- SnPtS4, sheet, +3% uniaxial strain along a shortest lattice vector: r²SCAN theoretical band gap 1.54 eV
- MgGeN₂ in P3m1: HSE03 theoretical band gap 1.23 eV; vs experimental value: MgGeN2 (Pna21): band gap = 4.28 eV (film, optical transmittance)
- PtPdSe₄ in P2₁/c, +2% uniaxial deformation along [001], cell otherwise fixed: HSEsol theoretical band gap 0.70 eV
- NbSiCSn in R3m, at 3 GPa: GGA-PBE theoretical band gap 0.00 eV
- ZrPtS4 in P2/m: GW (G₀W₀@PBE) theoretical band gap 1.25 eV
- GaTe, ultrathin sheet: HSE06@PBE theoretical band gap 2.18 eV
- BaTiO₃ in Amm2: HSE theoretical band gap 3.61 eV; vs experimental value: BaTiO3 (tetragonal, P4mm): band gap = 3.3 eV
- ThPt₂Ge₂ in I4/mmm: GGA-PBEsol theoretical band gap 0.00 eV
- Li2PbHfSe4 in Pmm2, at 1 GPa: HSE06@PBE theoretical band gap 1.05 eV
- Rh in Fd-3m: r²SCAN theoretical band gap 0.00 eV; vs experimental value: Rh (Fm-3m): band gap = 0 eV (a metal, no gap)
- Ge₂Si₃ in R3m, +1% equibiaxial strain in (0001): GFN1-xTB (tight binding) theoretical band gap 0.37 eV
- LiScF4 in R-3m, at 5 GPa: GGA-PBE theoretical band gap 5.99 eV